Ta2Se [P4/nmm, tetragonal] / rVV10 / density of states within about 0.2 eV of the Fermi energy 0.718 states/eV per atom
IrCu4Ag4 [I4/mmm, tetragonal] / SOGGA11 / density of states within about 0.2 eV of the Fermi energy 0.396 states/eV per atom
Mn3Pt [P63/mmc, hexagonal] / r²SCAN / cell volume per atom 11.7 A^3/atom; vs experiment: Mn3Pt (Pm-3m): volume 14.08 Å³/atom (diffraction)
BaZn2Si [Cmcm, orthorhombic] / PET-OMat-S (machine-learned potential) / cell volume per atom 23.6 A^3/atom
Ag2GeS3 [Cmc21, orthorhombic], biaxial ε_∥ = +1.6%, (100) plane / SevenNet-l3i5 (machine-learned potential) / energy difference ΔE with respect to the unstrained lattice 2.016 meV/atom / mean in-plane stress σ_∥ (positive = tensile) 0.844 GPa
RhNi5Cu4 [P4/mmm, tetragonal] / PET-OMat-S (machine-learned potential) / VRH shear modulus G 75.13 GPa / aggregate Young's modulus Y (VRH) 198.2 GPa / elastic stiffness c11 297.1 GPa / elastic stiffness c12 97.80 GPa / elastic stiffness c13 158.9 GPa / elastic stiffness c33 217.1 GPa
Mo2Co5Rh [Amm2, orthorhombic], ε_biax = +3% in the (010) plane, all other strains zero / PET-OMat-S (machine-learned potential) / energy difference ΔE with respect to the unstrained lattice 33.37 meV/atom / mean in-plane stress σ_∥ (positive = tensile) 13.76 GPa
fcc Ar [Fm-3m] / LDA (remark: doubtful) / harmonic mean of the directional hole effective masses 1.830 m_0
TiIr2 [Pnma, orthorhombic] / HSEsol / density of states within about 0.4 eV of the Fermi energy 0.427 states/eV per atom / E − E(Cmmm) 55.13 meV/atom
ScInO3 [P63/mmc, hexagonal] / r²SCAN / theoretical bandgap 2.89 eV
FeAu2In2 [P-3m1, trigonal] / PBEsol / density of states within about 0.2 eV of the Fermi energy 0.740 states/eV per atom / spin polarization ratio near the Fermi energy -66.82 % / maximum local spin moment 2.956 Bohr magnetons
VSn2 [I4/mcm] / r²SCAN / density of states within about 0.2 eV of the Fermi energy 0.665 states/eV per atom / E − E(P6422) -163.1 meV/atom
Zr2Ti3Cr [R-3m, rhombohedral] / r²SCAN / cell volume per atom 18.8 A^3/atom
NaNbWO6 [P-421m, tetragonal] / r²SCAN / harmonic mean of the directional hole effective masses 3.369 m_0 / optical transition energy (median) 6.069 eV
Sr2SnPtO6 [Fm-3m, cubic] / optB88-vdW / cell volume per atom 13.5 A^3/atom
Zr2N2Te [P63/mmc, hexagonal] / PET-OMAD-S (machine-learned potential) (remark: without LO-TO splitting) / highest Γ-point phonon frequency 569 cm-1
AgCu [P21/m, monoclinic], uniaxial strain ε = +1.5% along [001] / r²SCAN / cell volume per atom 14.5 A^3/atom
ordered GaTe0.5Se0.25S0.25 [Pm, monoclinic], uniaxial strain ε = +2% along [010] / HSE06+D3 / maximum distance from S to its first-shell neighbors 2.418 Å / mean transverse normal strain -0.474 %
HfZnGa [P63/mmc, hexagonal] / vdW-DF3-opt2 / density of states within about 0.2 eV of the Fermi energy 0.362 states/eV per atom
Cu3Au-type PtNi3 / MEAM (force field) / cell volume per atom 12.0 A^3/atom
1T-NbSe2 [P-3m1, trigonal] / r2SCAN+rVV10 / enthalpy of formation -0.94 eV atom⁻¹
Zr6C [P-31m, trigonal] / HSEsol / theoretical bandgap 0.00 eV
BaPdO3 [P63mc, hexagonal], at the lattice parameters of CaPdO3 / r²SCAN (remark: doubtful) / harmonic mean of the directional hole effective masses 3.349 m_0
ordered Mg0.4Zn0.6S0.2Se0.8 [R3m, rhombohedral], biaxial ε_∥ = -3%, (10-10) plane / r²SCAN / cell volume per atom 22.6 A^3/atom